Simulation summary

Within PBE0@PBE, RbLiTa<sub>2</sub>O<sub>6</sub> in Fm-3m, No. 225 (under 2.5 GPa pressure) is found to have a calculated electronic band gap of 4.68 eV.
FeBiBr in Pmn2<sub>1</sub>, No. 31 was studied in PBE, where its electronic density of states near the Fermi level (within about 0.2 eV) equals 0.672 states/eV per atom, its spin polarization P close to the Fermi level equals -45.22 % and its largest on-site spin moment equals 2.297 μ_B.
Within r2SCAN, NiAs-type TiAs (-0.8% isotropic strain within the (0001) plane) is found to have a cell volume per atom of 17.5 A^3/atom.
Within PBEsol, LaHo3N4 in Pm-3m (on the lattice of YHo3N4) is found to have a magnetic moment of 1.50 Bohr magnetons per atom.
TiRuIrAl in P4mm, No. 99 (+3% [001] uniaxial strain, lateral dimensions fixed) was studied in PBEsol (remark: doubtful), where its total energy per atom referenced to zero strain equals 14.78 meV/atom.
Within MACE-MPA-0+D3(BJ) (machine-learned potential), Zn<sub>3</sub>Pb<sub>5</sub>O<sub>8</sub> in P4mm, No. 99 (remark: without LO-TO splitting) is found to have a top zone-centre optical mode of 542 cm^-1.
Within optB88-vdW, GaAl2As3 in Imm2 is found to have a cell volume per atom of 23.7 A^3/atom.
Within WC, LuBiAl2O6 in P4/mmm (on the lattice of LaBiAl2O6) is found to have a calculated electronic band gap of 2.55 eV.
Pb<sub>2</sub>ZrTaO<sub>6</sub> in P4/mmm, No. 123 (-2.25% isotropic strain within the (001) plane) was studied in r2SCAN, where its electronic density of states near the Fermi level (within about 0.2 eV) equals 0.427 states/eV per atom, its total energy per atom referenced to zero strain equals 18.44 meV/atom and its average in-plane stress (tensile positive) equals -9.559 GPa.
CdHgSSe in R3m, No. 160 (under uniaxial strain of +2.4% in the [0001] direction) was studied in Stillinger-Weber (force field) (remark: without LO-TO splitting), where its top zone-centre optical mode equals 340 cm^-1.
Within SCAN, Tl in Fm-3m, No. 225 (remark: doubtful) is found to have an E − E<sub>hcp</sub> of 22.56 meV/atom.
Within PBEsol, alpha-BiF<sub>3</sub> (input structure in space group P-43m) is found to have a calculated density of 9.572 g/cc and a cell parameter a of 5.693 Å. Measurements on it find a density of 8.3 g/cm³ (cubic, 298 K) and a = 5.865 Å (D0_3 (BiF3 type)).
CdGeAs<sub>2</sub> in Amm2, No. 38 was studied in PBE, where its cell parameter a equals 8.482 Å, its b-axis lattice constant equals 8.387 Å, its lattice parameter c equals 12.08 Å, its calculated density equals 5.176 g/cc, its mean nearest-neighbour (NN) spacing equals 2.518 Å and its distance from germanium to the closest atom in its first coordination shell equals 2.454 Å. In experiments on CdGeAs2 (I-42d), the density is 5.6 g/cm³ (crystalline state).
In4N3As in Amm2 (+2% biaxial strain in the (010) plane, other dimensions held) was studied in PBE, where its mean nearest-neighbour (NN) spacing equals 2.284 Å, its distance from arsenic to the closest atom in its first coordination shell equals 2.560 Å and its d<sub>max</sub> from As to its first coordination shell equals 2.560 Å.
SnHgSeTe in Pmm2, No. 25 (+4.5% [010] uniaxial strain, lateral dimensions fixed) was studied in LDA (VWN), where its electronic density of states near the Fermi level (within about 0.2 eV) equals 0.215 states/eV per atom and its avg. Fermi velocity v<sub>F</sub> equals 5.876 10⁵ m/s.
Li<sub>4</sub>AgF<sub>5</sub> in R-3m, No. 166 (+1% isotropic strain within the (0001) plane) was studied in PBE, where its out-of-plane strain ε<sub>⊥</sub> for the (0001) orientation equals -0.485 %.
Within PBEsol+D3, Ga<sub>2</sub>TeSe in R3m, No. 160 (-2.25% isotropic strain within the (0001) plane) is found to have a cell volume per atom of 26.1 A^3/atom.
Within rev-vdW-DF2, ZnSnO<sub>3</sub> in P2/c, No. 13 (-2% isotropic strain within the (001) plane) is found to have a calculated electronic band gap of 0.00 eV. In experiments on unstrained ZnSnO3 (R-3), the optical gap is 3.7 eV (at an unstated temperature, by optical absorption).
Within PBE+D3(BJ), PbGa<sub>4</sub>Te<sub>7</sub> in P-3m1, No. 164 (-4.5% isotropic strain within the (0001) plane) is found to have an electronic density of states near the Fermi level (within about 0.4 eV) of 0.438 states/eV per atom, a total energy per atom referenced to zero strain of 23.39 meV/atom and an average in-plane stress (tensile positive) of -2.768 GPa.
Pb2MnS3 in C2/m was studied in PBE, where its largest on-site spin moment equals 4.204 μ_B.
AlB2-type HfB<sub>2</sub> was studied in PBE, where its cell parameter a equals 3.143 Å, its lattice parameter c equals 3.487 Å, its calculated density equals 11.14 g/cc and its mean nearest-neighbour (NN) spacing equals 2.049 Å. Experiment gives it a = 3.142, c = 3.476 Å (hexagonal) and a density of 11.21 g/cm³.
LaBi2 in Cmce was studied in PET-MAD-S 1.6 (machine-learned potential) (remark: without LO-TO splitting), where its top zone-centre optical mode equals 111 cm^-1.
Within PBE, CdPb<sub>2</sub>SeTe<sub>2</sub> in P3m1, No. 156 (remark: without LO-TO splitting) is found to have a top zone-centre optical mode of 137 cm^-1.
Na2GeO3 in Cmc21 was studied in r2SCAN, where its calculated electronic band gap equals 3.71 eV.